Simulation summary

| Compound | Symmetry | Case | Theory | Result | experiment |
|---|---|---|---|---|---|
| CdHgZn2S4 | #156 | under 4 GPa pressure | DFT (PBE) | a 3.922 Å; cell parameter along the c axis 13.15 Å; density ρ 5.424 g/cc; average distance from each atom to its closest neighbor 2.387 Å; min. Zn–1NN distance 2.306 Å; d_max from Zn to its first coordination shell 2.371 Å | - |
| SnPtS2Se2 | Pm | +2.4% uniaxial strain along [010] | PBE+D3(BJ) | a 6.383 Å; lattice constant b 3.798 Å; cell parameter along the c axis 10.61 Å; density ρ 6.918 g/cc; average distance from each atom to its closest neighbor 2.537 Å; min. S–1NN distance 2.428 Å | - |
| IrCoAl2 | #225 | - | DFT (PBEsol) | a 5.848 Å; density ρ 10.13 g/cc; average distance from each atom to its closest neighbor 2.532 Å | - |
| Cr3Ni9O16 | #115 | - | PBE+U | a 5.876 Å; cell parameter along the c axis 8.346 Å | - |
| Er2Mn3Ge5 | #72 | - | DFT (PBE) | a 9.669 Å; lattice constant b 12.39 Å; cell parameter along the c axis 5.579 Å | - |
| TaCoAl2 | #69 | +0.8% strain applied along the [010] axis | DFT (PBEsol) | a 5.344 Å; lattice constant b 5.411 Å; cell parameter along the c axis 7.967 Å; density ρ 8.472 g/cc; average distance from each atom to its closest neighbor 2.672 Å; min. Al–1NN distance 2.672 Å | - |
| Pb2ZrNbO6 | #123 | under 20 GPa pressure | DFT (PBEsol) | a 3.968 Å; cell parameter along the c axis 7.944 Å; density ρ 9.219 g/cc; average distance from each atom to its closest neighbor 2.135 Å; min. Nb–1NN distance 1.945 Å; d_max from Nb to its first coordination shell 1.984 Å | - |
| ErNbC2 | #166 | - | DFT (PBEsol) | a 3.239 Å; cell parameter along the c axis 16.44 Å; density ρ 9.477 g/cc; average distance from each atom to its closest neighbor 2.280 Å | - |
| Hf2Ta5C7 | #139 | +3% strain applied along the [110] axis | DFT (PBE) | a 3.241 Å; cell parameter along the c axis 31.46 Å; density ρ 13.53 g/cc; average distance from each atom to its closest neighbor 2.234 Å; min. Hf–1NN distance 2.253 Å; d_max from Hf to its first coordination shell 2.331 Å | - |
| Sr2ZrTiO6 | #25 | - | DFT (PBEsol) | a 4.008 Å; lattice constant b 7.945 Å; cell parameter along the c axis 4.122 Å; density ρ 5.191 g/cc; average distance from each atom to its closest neighbor 2.073 Å; minimum pair distance r_min around Ti sites 1.817 Å | - |
| wurtzite BeSe | P63mc | +3% biaxial strain in the (0001) plane | DFT (PBEsol) | a 3.728 Å; cell parameter along the c axis 5.910 Å; density ρ 4.109 g/cc; average distance from each atom to its closest neighbor 2.235 Å; min. Be–1NN distance 2.235 Å; d_max from Be to its first coordination shell 2.269 Å | unstrained BeSe (sphalerite, F-43m): density = 4.315 g/cm³ |
| berlinite AlPO4 | - | under 5 GPa pressure | DFT (PBE) | a 4.815 Å; cell parameter along the c axis 10.85 Å; density ρ 2.787 g/cc; average distance from each atom to its closest neighbor 1.581 Å; min. O–1NN distance 1.546 Å; d_max from O to its first coordination shell 1.548 Å | AlPO4 (trigonal, P3121) at ambient pressure: density = 2.566 g/cm³ (293 K); AlPO4 (α-quartz structure, P3121) at ambient pressure: a = 4.927, c = 10.918 Å (173 K, diffraction) |
| Co2Ge | Pnma | - | DFT (PBE) | a 5.038 Å; lattice constant b 3.836 Å; cell parameter along the c axis 7.214 Å; density ρ 9.078 g/cc; average distance from each atom to its closest neighbor 2.374 Å; min. Co–1NN distance 2.353 Å | a = 5.02, b = 3.82, c = 7.26 Å (orthorhombic Co2Si-type, XRD, on the paper's own axes); Co2Ge (hexagonal, P63/mmc): density = 8.91 g/cm³ (theoretical) |
| RbKRe4As4 | #12 | +1% isotropic strain within the (010) plane | DFT-LDA | a 15.25 Å; lattice constant b 3.924 Å; cell parameter along the c axis 7.361 Å; density ρ 9.016 g/cc; average distance from each atom to its closest neighbor 2.664 Å; min. Re–1NN distance 2.477 Å | - |
| Ni4GeSi3 | #6 | +1% strain applied along the [010] axis | DFT (PBEsol) | a 5.114 Å; lattice constant b 3.428 Å; cell parameter along the c axis 5.545 Å; density ρ 6.690 g/cc; average distance from each atom to its closest neighbor 2.278 Å; min. Ge–1NN distance 2.323 Å | - |
| WMo3S4Te4 | #6 | +0.5% isotropic strain within the (001) plane | r2SCAN+D3(BJ) | a 6.058 Å; lattice constant b 3.347 Å; cell parameter along the c axis 12.94 Å; density ρ 7.058 g/cc; average distance from each atom to its closest neighbor 2.527 Å; min. W–1NN distance 2.384 Å | - |